DFT results

ordered AlTa$_{0.5}$Nb$_{0.5}$O$_{4}$ in Cm, No. 8
functional: GGA-PBE
unit-cell parameter a: 16.18 angstrom
lattice parameter b: 3.614 angstrom
lattice parameter c: 5.033 angstrom
volumetric mass density: 5.145 g/cm3
avg. NN distance r$_{NN}$: 1.846 angstrom
conventional unit cell angle β: 90.05 degrees

ordered Hf$_{0.5}$Zr$_{0.5}$GeO$_{4}$ in P422, No. 89
functional: GGA-PBEsol
unit-cell parameter a: 5.098 angstrom
lattice parameter c: 4.692 angstrom
volumetric mass density: 7.394 g/cm3
avg. NN distance r$_{NN}$: 1.859 angstrom
shortest Ge nearest-neighbour distance: 1.793 angstrom
longest center-to-vertex distance in the Ge coordination polyhedron: 1.793 angstrom

NbW$_{3}$Mo$_{2}$ in Amm2, No. 38, +0.75% uniaxial strain parallel to [010]
functional: r²SCAN
unit-cell parameter a: 3.179 angstrom
lattice parameter b: 4.550 angstrom
lattice parameter c: 13.45 angstrom
volumetric mass density: 14.29 g/cm3
avg. NN distance r$_{NN}$: 2.730 angstrom
shortest Mo nearest-neighbour distance: 2.711 angstrom

Eu$_{5}$Ru$_{3}$Al$_{2}$ in I2$_{1}$3, No. 199
functional: PBE+U
unit-cell parameter a: 10.06 angstrom

Ba$_{3}$Ti$_{2}$PbO$_{9}$ in Amm2, No. 38
functional: GGA-PBE
unit-cell parameter a: 4.136 angstrom
lattice parameter b: 17.52 angstrom
lattice parameter c: 5.855 angstrom
volumetric mass density: 6.720 g/cm3
avg. NN distance r$_{NN}$: 2.137 angstrom
shortest Pb nearest-neighbour distance: 2.075 angstrom

VFe5O8 in C2/m
functional: PBE+U
unit-cell parameter a: 19.68 angstrom
lattice parameter b: 6.196 angstrom
lattice parameter c: 5.357 angstrom
conventional unit cell angle β: 100.6 degrees

NiCu$_{2}$Zn in P4/mmm, No. 123, under 4 GPa pressure
functional: GGA-PBE
unit-cell parameter a: 3.575 angstrom
lattice parameter c: 3.675 angstrom
volumetric mass density: 8.881 g/cm3
avg. NN distance r$_{NN}$: 2.528 angstrom
shortest Ni nearest-neighbour distance: 2.528 angstrom
longest center-to-vertex distance in the Ni coordination polyhedron: 2.563 angstrom
lab value: NiCu2Zn (P4/mmm) at ambient pressure: a = 3.635, c = 3.635 Å

LuNiAs in Cmcm, No. 63
functional: GGA-PBE
unit-cell parameter a: 4.027 angstrom
lattice parameter b: 6.955 angstrom
lattice parameter c: 7.439 angstrom

fcc cobalt
functional: GGA-PBE
unit-cell parameter a: 3.528 angstrom
volumetric mass density: 8.911 g/cm3
avg. NN distance r$_{NN}$: 2.495 angstrom
lab value: a = 3.55 Å (β, fcc), density 8.8 g/cm³ (fcc, 298 K)

Mg2CdZn3O6 in Cm, -0.75% uniaxial strain along [001]
functional: r²SCAN
unit-cell parameter a: 12.04 angstrom
lattice parameter b: 3.311 angstrom
lattice parameter c: 7.731 angstrom
volumetric mass density: 5.037 g/cm3
avg. NN distance r$_{NN}$: 1.982 angstrom
shortest Cd nearest-neighbour distance: 2.155 angstrom

SnSi3O8 in Immm, -3% biaxial strain in the (001) plane
functional: GGA-PBE
unit-cell parameter a: 5.518 angstrom
lattice parameter b: 5.932 angstrom
lattice parameter c: 6.389 angstrom
volumetric mass density: 5.256 g/cm3
avg. NN distance r$_{NN}$: 1.774 angstrom
shortest O nearest-neighbour distance: 1.717 angstrom

RuIn$_{3}$ in P4$_{2}$/mnm, No. 136, biaxially strained by +1.2% in the (001) plane
functional: r²SCAN
unit-cell parameter a: 7.114 angstrom
lattice parameter c: 7.207 angstrom
volumetric mass density: 8.113 g/cm3
avg. NN distance r$_{NN}$: 2.689 angstrom
shortest Ru nearest-neighbour distance: 2.686 angstrom
longest center-to-vertex distance in the Ru coordination polyhedron: 3.144 angstrom
lab value: unstrained RuIn3 (P42/mnm): a = 6.995, c = 7.236 Å (powder X-ray diffraction)

cadmium fluoride in P4$_{2}$/mnm, No. 136, biaxially strained by -1.2% in the (001) plane
functional: GGA-PBEsol
unit-cell parameter a: 5.059 angstrom
lattice parameter c: 3.559 angstrom
volumetric mass density: 5.484 g/cm3
avg. NN distance r$_{NN}$: 2.204 angstrom
shortest Cd nearest-neighbour distance: 2.204 angstrom
longest center-to-vertex distance in the Cd coordination polyhedron: 2.248 angstrom
lab value: unstrained CdF2 (Fm-3m): density 6.39 g/cm³

ordered Cd$_{0.625}$Hg$_{0.375}$Te in Pm, No. 6, biaxially strained by -1.5% in the (010) plane
functional: DFT-LDA
unit-cell parameter a: 7.739 angstrom
lattice parameter b: 4.629 angstrom
lattice parameter c: 14.69 angstrom
volumetric mass density: 6.893 g/cm3
avg. NN distance r$_{NN}$: 2.768 angstrom
shortest Hg nearest-neighbour distance: 2.768 angstrom

ordered Hg$_{0.8}$Zn$_{0.2}$Se in R3m, No. 160, -1% uniaxial strain parallel to [0001]
functional: GGA-PBEsol
unit-cell parameter a: 4.283 angstrom
lattice parameter c: 52.02 angstrom
volumetric mass density: 7.610 g/cm3
avg. NN distance r$_{NN}$: 2.588 angstrom
shortest Zn nearest-neighbour distance: 2.435 angstrom
longest center-to-vertex distance in the Zn coordination polyhedron: 2.551 angstrom

BaPbHf$_{2}$O$_{6}$ in Pmm2, No. 25
functional: GGA-PBEsol
unit-cell parameter a: 4.155 angstrom
lattice parameter b: 8.300 angstrom
lattice parameter c: 4.168 angstrom
volumetric mass density: 9.212 g/cm3
avg. NN distance r$_{NN}$: 2.185 angstrom

HfWO5 in Pm
functional: GGA-PBE
unit-cell parameter a: 3.915 angstrom
lattice parameter b: 3.825 angstrom
lattice parameter c: 6.658 angstrom
volumetric mass density: 7.470 g/cm3
avg. NN distance r$_{NN}$: 1.905 angstrom
conventional unit cell angle β: 99.53 degrees

hexagonal Ni$_{2}$In, under 3 GPa pressure
functional: r²SCAN
unit-cell parameter a: 4.244 angstrom
lattice parameter c: 5.154 angstrom
volumetric mass density: 9.593 g/cm3
avg. NN distance r$_{NN}$: 2.492 angstrom
shortest Ni nearest-neighbour distance: 2.450 angstrom
longest center-to-vertex distance in the Ni coordination polyhedron: 2.768 angstrom
lab value: Ni2In (β, Ni2In type, P63/mmc) at ambient pressure: a = 4.179, c = 5.131 Å

Hf3ZrMoWN6 in R3, +2.4% biaxial strain in the (0001) plane
functional: r²SCAN
unit-cell parameter a: 5.341 angstrom
lattice parameter c: 17.08 angstrom
volumetric mass density: 11.69 g/cm3
avg. NN distance r$_{NN}$: 2.248 angstrom
shortest W nearest-neighbour distance: 2.220 angstrom
longest center-to-vertex distance in the W coordination polyhedron: 2.274 angstrom

Ca$_{2}$BiTaO$_{6}$ in I4/m, No. 87, under 2.5 GPa pressure
functional: GGA-PBE
unit-cell parameter a: 5.789 angstrom
lattice parameter c: 8.445 angstrom
volumetric mass density: 6.643 g/cm3
avg. NN distance r$_{NN}$: 2.117 angstrom
shortest O nearest-neighbour distance: 1.972 angstrom
longest center-to-vertex distance in the O coordination polyhedron: 2.000 angstrom

MnFeCo$_{4}$Ni$_{2}$ in P3m1, No. 156, biaxially strained by -1% in the (0001) plane
functional: GGA-PBEsol
unit-cell parameter a: 2.429 angstrom
lattice parameter c: 16.04 angstrom
volumetric mass density: 9.402 g/cm3
avg. NN distance r$_{NN}$: 2.410 angstrom
shortest Mn nearest-neighbour distance: 2.370 angstrom
longest center-to-vertex distance in the Mn coordination polyhedron: 2.452 angstrom

ordered InTe$_{0.5}$S$_{0.5}$ in Fmmm, No. 69, +1.6% uniaxial strain parallel to [001]
functional: r²SCAN
unit-cell parameter a: 6.967 angstrom
lattice parameter b: 11.70 angstrom
lattice parameter c: 11.96 angstrom
volumetric mass density: 5.309 g/cm3
avg. NN distance r$_{NN}$: 2.827 angstrom
shortest S nearest-neighbour distance: 2.507 angstrom

MoIr in R-3m, +1.5% biaxial strain in the (0001) plane
functional: GGA-PBEsol
unit-cell parameter a: 2.773 angstrom
lattice parameter c: 13.45 angstrom
volumetric mass density: 16.02 g/cm3
avg. NN distance r$_{NN}$: 2.754 angstrom
shortest Ir nearest-neighbour distance: 2.754 angstrom
longest center-to-vertex distance in the Ir coordination polyhedron: 2.773 angstrom

Bi2Sb2S3Se3 in R3m, at 4 GPa
functional: PBE+D3(BJ)
unit-cell parameter a: 3.942 angstrom
lattice parameter c: 53.32 angstrom
volumetric mass density: 6.905 g/cm3
avg. NN distance r$_{NN}$: 2.752 angstrom
shortest Sb nearest-neighbour distance: 2.655 angstrom
longest center-to-vertex distance in the Sb coordination polyhedron: 2.921 angstrom